DFT results

We ran PBEsol on lithium calcium aluminium fluoride (LiCAF) ((0001) biaxial strain, ε = +0.75%) and found that its strain energy Es is 0.233 meV per atom and its half-trace of the in-plane stress tensor (compression negative) is 0.817 GPa.
When trigonal HfSnSe4 [P-3m1, trigonal] ((0001) biaxial strain, ε = -0.8%) is calculated with PBE+D3(BJ), the volume per atom is 25 Å3/atom.
When orthorhombic BaAgFeAs2 [F222, orthorhombic] is calculated with PBEsol, the total magnetic moment per atom is 0.0 Bohr magnetons per atom.
As measured, ZrO2 (tetragonal, P42/nmc) has a smallest direct gap of 5.87 eV (film, nanostructure, 5 nm layers in Al2O3 nanolaminate, Al2O3 absorption subtracted, optical transmission and reflection). We ran GW (G0W0 from LDA) on ZrO2 [P42/nmc] (+1.12% shear strain between [110] and [001]) and found that its computed min. direct gap is 5.887 eV.
We ran MACE-MPA-0 (machine-learned potential) on monoclinic InGaAlP3 [Cm, monoclinic] ((100) biaxial strain, ε = +1.6%) and found that its volume per atom is 23 Å3/atom.
We ran PBE on cubic Ca3Fe4Ga4 [I-43m, cubic] and found that its enthalpy of formation is -0.2 eV/atom.
When Ge2N2O [Cmc21] (+2.4% biaxial strain in the (100) plane) is calculated with PBE, the maximum first-shell bond length around oxygen is 1.793 Å and the strain perpendicular to the (100) plane is -1.073 %.
Experimentally, WB2 (P63/mmc) at ambient pressure has a volume of 8.91 Å³/atom (diffraction). We ran PET-OMat-S (machine-learned potential) on hP12-tungsten diboride [P63/mmc, hexagonal] (P = 8 GPa) and found that its volume per atom is 9 Å3/atom.